At the r2SCAN level, w-ZnO with 2.08% Ti and 2.08% compensating vacancies on the cation sublattice (relaxed lattice parameters and positions (zero stress), one Zn46TiO48 SQS, no configurational averaging) (remark: not checked against measurements) shows an a lattice parameter of 3.240 Å and a unit-cell edge c of 5.212 Å.
According to r2SCAN, Ge-I has a unit-cell parameter a of 5.680 Å. As measured, it has a = 5.657 Å (diamond).
According to r2SCAN, SnZnCa [P63/mmc, #194] has a unit-cell parameter a of 4.537 Å and a unit-cell edge length c of 8.448 Å.
At the LDA level, layered hexagonal phase of Al0.75Sc0.25N with a gadolinium cation fraction of 2.08%, constrained to stay flat (relaxed lattice parameters and positions (zero stress), one Al35Sc12GdN48 SQS, no configurational averaging) (remark: not checked against measurements) shows an a lattice parameter of 3.392 Å and a unit-cell edge c of 4.223 Å.
At the LDA level, calcium-doped Hf0.5Zr0.5O2 in the polar Pca2_1 phase, Ca on 3.12% of cation sites with compensating V_O on 1.56% of O sites (film orientation (001), +1% biaxial strain, Zr16Hf15CaO63 simulation cell, one quasi-random structure) (remark: not checked against measurements) shows an a lattice parameter of 5.251 Å, a b-axis lattice parameter of 5.051 Å and a unit-cell edge c of 5.000 Å.
At the r2SCAN level, layered hexagonal phase of GaN with a lanthanum cation fraction of 16.7%, constrained to stay flat (film constrained in plane to the (0001) net of the wurtzite phase, equibiaxial strain 0%, alloy modeled by one Ga40La8N48 SQS) (remark: not checked against measurements) shows an a lattice parameter of 3.322 Å and a unit-cell edge c of 5.582 Å.
At the r²SCAN+rVV10 level, rutile TiO2 with 2 Lu for Ti and 1 O vacancy in 8 formula units (lowest arrangement found, stress-free, space group Imm2, the ideal rutile cell's axes a ≤ b) (remark: not checked against measurements) shows a unit cell parameter a of 4.694 Å, a unit cell parameter b of 4.694 Å, a cell parameter along the c axis of 3.106 Å, a volume per formula unit of 34.10 Å3 and a largest absolute difference between a cell angle and 90° of 4.8 °.
According to RPBE, Rh2YSi2 [I4/mmm, #139] has a unit-cell parameter a of 4.0844 Å and a unit-cell edge length c of 10.0589 Å. When it is measured, a = 4.018, c = 9.897 Å (powder, X-ray diffraction).
According to r2SCAN, RhSr2 [Fm-3m, #225] (remark: the lattice has imaginary phonons at 295 K in one or more functionals) has a unit-cell parameter a of 7.287 Å.
According to LDA, oxygen-deficient Al-doped rutile TiO2 (2 Ti-site Al and 1 O vacancy in 16 f.u.) (lowest-energy arrangement considered, (101) film with in-plane lattice parameters fixed to those of SnO2, SG P1, axes as in ideal rutile) (remark: not checked against measurements; the rutile cell can't hold a distortion that may lower it; for one orientation of the dopants) has a unit cell parameter a of 4.702 Å, a unit cell parameter b of 4.725 Å, a cell parameter along the c axis of 2.888 Å, a volume per formula unit of 31.98 Å3 and a largest absolute difference between a cell angle and 90° of 4.4 °.
According to r²SCAN+rVV10, polar orthorhombic (Pca21) Hf0.5Zr0.5O2 with Y on 12.5% of the cation sites, Ge on 6.25% of the cation sites and compensating vacancies on 3.12% of the O sites (stress-free, one quasi-random Hf13Zr13Y4Ge2O62 cell) (remark: not checked against measurements) has an a lattice parameter of 5.245 Å, a b-axis lattice parameter of 5.084 Å and a unit-cell edge c of 5.109 Å.
According to PBEsol, O-substituted zinc blende AlN, 6.25% on anion sites, with 2.08% of cation sites vacant to compensate (unstrained Al47N45O3 supercell) (remark: not checked against measurements) has an a lattice parameter of 4.373 Å.
At the PBEsol level, a B1-SrO/B1-BaO (001) superlattice (alternating layers 3 and 1 cation planes thick, unstressed, P4/mmm structure, pseudocubic setting with a ≤ b) (remark: not checked against measurements) shows a unit cell parameter a of 5.233 Å, a unit cell parameter b of 5.233 Å, a cell parameter along the c axis of 5.227 Å and a volume per formula unit of 35.79 Å3.
At the r²SCAN+rVV10 level, the perovskite modification of SrTiO3 ((111) film at +0.5% biaxial strain, space group Cc, pseudocubic axes a ≤ b ≤ c) (remark: not checked against measurements; its symmetry isn't settled) shows a unit cell parameter a of 3.904 Å, a unit cell parameter b of 3.907 Å, a cell parameter along the c axis of 3.907 Å, a volume per formula unit of 59.60 Å3, an average bond angle at anions shared by neighboring octahedra of 173.3 ° and a largest absolute difference between a cell angle and 90° of 0.3 °.
At the PBEsol level, PtLi2 [P6/mmm, #191] (remark: the lattice has imaginary phonons at 295 K in one or more functionals) shows a unit-cell parameter a of 4.154 Å and a unit-cell edge length c of 2.6433 Å. Experimentally, PtLi2 (P6/mmm) has a = 4.2, c = 2.655 Å (diffraction).
According to PBEsol, BaGe [Cmcm, #63] (unit cell chosen so that c < a < b) has a unit-cell parameter a of 4.981 Å, a unit-cell parameter b of 11.975 Å and a unit-cell edge length c of 4.234 Å. Experiment gives BaGe (Cmcm) a = 5.062, b = 11.954, c = 4.301 Å (X-ray diffraction, on the paper's own axes).